Computed values

Q: What does GGA-PBEsol give for orthorhombic PdNiGeSi(100) surface [Pmn21, no. 31] (film thickness 6.9 Å)?
A: The density of states within about 0.2 eV of the Fermi level is 0.415 states/eV per atom.

Q: What does SevenNet-0 (machine-learned potential) give for tetragonal ScTaO4 [I-4m2, no. 119]?
A: The formation energy is -3.22 eV/atom.

Task: estimate the BLYP result for M'-YTaO4(010) surface [P2/c, no. 13] (film thickness 16.3 Å).
Answer: ionization energy 7.23 eV

Q: What does vdW-DF-cx give for a neutral V(Sb) center (3-fold site) in rhombohedral Sb2STe2 [R3m, no. 160] (pure-element reservoirs, 35-atom supercell) (remark: doubtful: it includes the strain energy of another functional's geometry)?
A: The formation energy is 1.91 eV.

Q: What does DFT-LDA give for W2Mo [I4/mmm]?
A: The computed band gap is 0.00 eV.

Task: estimate the GGA-PBE result for the (110) surface of GeSe2 [I-42d] (8.5 Å film).
Answer: electron affinity 4.62 eV

Task: estimate the GGA-PBE result for tetragonal Ta3Ga2 [P4/mbm, no. 127].
Answer: lattice constant a 6.904 Å and lattice constant c 3.515 Å

Q: What does GGA-PBEsol give for a neutral He(i) center in tetragonal Na3PaF8 [I4/mmm, no. 139] (pure-element reservoirs, 24-atom supercell)?
A: The formation energy is 0.28 eV.

Measurements on Zn0.8Mg0.2O (P63mc) find an electron affinity of 3.7 eV (film, UPS and UV-vis Tauc gap).
Q: What does r²SCAN give for monoclinic MgZn4O5(100) surface [C2/m, no. 12] (film thickness 17.4 Å)?
A: The electron affinity is 4.69 eV.

Q: What does GGA-PBEsol give for the (100) surface of HfCoNiSi2 [I-4m2] (5.5 Å film)?
A: The mean distance to the nearest neighbour is 2.310 Å, the distance between the film's outermost nuclei is 4.153 Å and the shortest distance between two atoms is 2.161 Å.

Q: What does PBE+D3(BJ) give for a Ga(Hg) center in tetragonal Ba2CuHgS4 [P4/mmm, no. 123] (1/4 substitution) (remark: doubtful: it includes the strain energy of another functional's geometry)?
A: The substitution energy is 0.28 eV.

Q: What does GGA-PBE give for a neutral Hf vacancy (site 2 of 2) in Hf2GeSiO8 [I-4] (24-atom cell)?
A: The mean outward shift of the defect site's first shell of neighbours is 0.141 Å and the largest shift of a host atom is 0.282 Å.